DFT results

The (110) surface of carobbiite (KF) (d$_{slab}$ = 20.6 Å) was studied in r2SCAN+D3(BJ)-ATM, where its specific surface energy equals 0.6 J/m².

The (110) surface of zinc-blende AlP (space group F-43m) (11.6 Å film) was studied in LDA, where its electron affinity (EA) equals 4.6 eV.

a (11$\bar{2}$0)-oriented AlBN$_{2}$ surface (space group P3m1) (d$_{slab}$ = 7.1 Å) was studied in LDA, where its ionisation energy equals 5.2 eV.

A neutral W-on-Si antisite (next to 2 Mo, 5 Si and 3 Ta) in TaWMoSi6 (space group Cm) (27-atom cell, from the pure elements) was studied in PBEsol, where its energy of formation equals 3.1 eV.

SnGaInCd$_{3}$O$_{8}$ (space group Cm) was studied in LDA, where its average nearest-neighbor distance around Ga (CN = 5) equals 1.920 Å and its average nearest-neighbor distance around In (CN = 5) equals 2.098 Å.

Within LDA (VWN), a two-dimensional (2D) nanosheet of 2H-SnS$_{2}$ (4L) is found to have a hole effective mass (harmonic mean over directions) of 1.878 m0.

Sn$_{6}$WMo$_{2}$ (space group C222) was studied in r²SCAN, where its atomic volume equals 19 Å³ per atom.

Within r2SCAN+D3(BJ), a neutral S vacancy (site 6 of 6) in NbWS3Se (space group P1) (24-atom cell) is found to have a mean radial shift ⟨Δr⟩ of the defect's first neighbours (negative if inward) of -0.147 Å and a greatest distance moved by any host atom of 0.194 Å.

A neutral Si-on-C antisite in Si5C3 (space group P-43m) (32-atom cell) was studied in rSCAN, where its calculated E$_{gap}$ (HOMO-LUMO) equals 0.000 eV.

GaIn$_{3}$P$_{4}$ (space group P$\bar{4}$3m) was studied in PBE, where its mass density equals 4.474 g cm⁻³, its ⟨d$_{NN}$⟩ equals 2.477 Å, its a-axis length equals 5.845 Å, its average nearest-neighbor distance around In (CN = 4) equals 2.570 Å and its average nearest-neighbor distance around Ga (CN = 4) equals 2.421 Å.

VSSe (space group P3m1) was studied in PBE+D3(BJ), where its electronic DOS in a window of about ±0.4 eV centered on the Fermi energy equals 0.504 states/eV per atom, its spin polarization near the Fermi level equals -14.80 % and its maximum spin magnetic moment on a single atom equals 0.775 μB.

Ba$_{4}$ICl$_{7}$ (space group Pm) was studied in PBEsol, where its electron effective mass equals 0.66 m0.

The (11-20) surface of NaSnN (space group P63mc) (5.0 Å film) was studied in PBEsol, where its electron affinity (EA) equals 2.2 eV.

Within PBEsol, a Sc-on-Zr substitution (ScZr) in Zr$_{2}$CSn MAX phase (6.25% Sc-doped) is found to have an electronic DOS in a window of about ±0.4 eV centered on the Fermi energy of 0.372 states/eV per atom.

monoclinic GaInO$_{3}$ (space group C2/m) was studied in PBE, where its atomic volume equals 13 Å³ per atom. In the lab, GaInO3 (P63/mmc) shows a volume of 11.42 Å³/atom (diffraction).

A two-dimensional (2D) nanosheet of WSeTe was studied in WC, where its calculated largest energy gap near the Fermi level equals 1.293 eV and its calculated E$_{gap}$ (HOMO-LUMO) equals 1.293 eV.

A two-dimensional (2D) nanosheet of ZrHf$_{2}$S$_{2}$Se$_{4}$ (space group Cm) (2L) was studied in PBE+D3(BJ), where its ionisation energy equals 5.6 eV.

a (001)-oriented ReP$_{3}$ surface (space group Pnma) (d$_{slab}$ = 10.3 Å) was studied in PBE, where its ⟨d$_{NN}$⟩ equals 2.264 Å, its z$_{max}$ − z$_{min}$ of the slab's atomic positions equals 9.713 Å and its minimum atomic pair distance r$_{min}$ equals 2.162 Å.

TiO$_{2}$ (space group P4$_{2}$/nmc) was studied in r²SCAN, where its atomic volume equals 10 Å³ per atom. When TiO2 (P42/mnm) is measured, the volume is 10.39 Å³/atom (diffraction).

Neutral interstitial O (O$_{\mathrm{i}}$) in Hf$_{2}$S$_{3}$Te (space group P3m1) (24-atom host supercell) was studied in PBE (remark: doubtful: the average over energy may be far from the value at the Fermi level itself, and can even change the other way), where its electronic DOS in a window of about ±0.4 eV centered on the Fermi energy equals 0.171 states/eV per atom.

The (11-20) surface of GaAlAsBi (space group R3m) (8.4 Å film) was studied in LDA, where its electron affinity (EA) equals 4.1 eV.

Within PET-OMat-S+D3(BJ) (machine-learned potential), a two-dimensional (2D) nanosheet of BiSbS$_{3}$ (space group R3m) (2L) is found to have a cleavage energy E$_{cl}$ of 0.3 J/m².

a (11$\bar{2}$0)-oriented NiCo$_{2}$Si$_{6}$ surface (space group P$\bar{3}$m1) (d$_{slab}$ = 7.5 Å) was studied in LDA, where its work function φ equals 5.2 eV.

TiSnPb$_{2}$O$_{6}$ (space group I4/m) was studied in HSE06, where its calculated lowest direct bandgap equals 3.641 eV.

a (100)-oriented Ga$_{3}$NAs$_{2}$ surface (space group Imm2) (d$_{slab}$ = 7.6 Å) was studied in PBEsol+D3(BJ), where its electron affinity (EA) equals 4.1 eV.

Within HSE06, a two-dimensional (2D) nanosheet of CdPbTe$_{2}$ (space group P6$_{3}$mc) (thickness 1 layer) (remark: doubtful) is found to have an electron affinity (EA) of 2.7 eV.

Within rev-vdW-DF2, a two-dimensional (2D) nanosheet of germanane (GeH) (space group P$\bar{3}$m1) (thickness 1 layer) is found to have a cleavage energy E$_{cl}$ of 0.2 J/m².

Within PBE, monoclinic Li8SbAsV2O12 (space group C2) (remark: not the ground state) is found to have a net spin moment of 0.2 μB per atom.

The (110) surface of zinc-blende CdTe (space group F-43m) (11.7 Å film) was studied in HSE06@PBE, where its calculated lowest direct bandgap equals 1.867 eV. In the lab, bulk CdTe (sphalerite, F-43m) shows a band gap of 1.5 eV (at Γ).

The (10-10) surface of wurtzite CdS (space group P63mc) (14.5 Å film) was studied in PBE0@PBE, where its electron affinity (EA) equals 4.1 eV. Experimentally, CdS (P63mc) has an electron affinity of 4.5 eV (approximate value).

Within r²SCAN, a Ga-on-Sn substitution (GaSn) in SnSi$_{3}$ (space group P2$_{1}$/m) (substitution level 1/8) is found to have an a-axis length of 6.666 Å, a unit-cell edge length b of 3.901 Å, a cell length c of 7.034 Å, an avg. dopant–NN distance (4 neighbors) of 2.475 Å and a change in cell volume per atom of -1.556 %.

Within LDA, a (010)-oriented SnMg$_{2}$Li surface (space group Cm) (d$_{slab}$ = 5.0 Å) is found to have an electronic DOS in a window of about ±0.2 eV centered on the Fermi energy of 0.499 states/eV per atom.